Crystal	Space group	Case	Theory	Remark	Result	expt.
Ru4NiAl5	C2/m	under uniaxial strain of +3% in the [010] direction, other dimensions fixed	PBEsol	-	mean density of states in a window of roughly ±0.2 eV centred on E_F 0.555 states/eV per atom; energy difference ΔE with respect to the unstrained lattice 12.59 meV per atom; uniaxial stress (tension positive) 10.09 GPa	-
W4Ru2CoCu	Amm2	+1% [001] uniaxial strain	PBEsol	doubtful	energy difference ΔE with respect to the unstrained lattice 1.246 meV per atom	-
Zn6TiO8	Fm-3m	-	TM	-	ΔE_f -1.69 eV per atom	-
GeH3BCl5AsSi	P2_1/m	pressure: 1 GPa	r2SCAN+rVV10	-	electron effective mass 1.88 m_0	-
Sr4CoVO8	Pmmn	-	PBE+U	-	average volume per atom 13.6 Å3/atom	-
RhGa2Al6	P-62m	-	PBEsol	-	computed VBM–CBM gap 0.00 eV	-
tantalum carbide (TaC)	P-62m	biaxially strained by -1% in the (10-10) plane	MACE-MPA-0 (machine-learned potential)	-	average volume per atom 12.1 Å3/atom	unstrained TaC (Fm-3m): volume = 11.04 Å³/atom (diffraction)
Mg3La3RuPd2	P-62m	-	BLYP	doubtful: it includes the strain energy of another functional's geometry	ΔE_f -0.62 eV per atom	-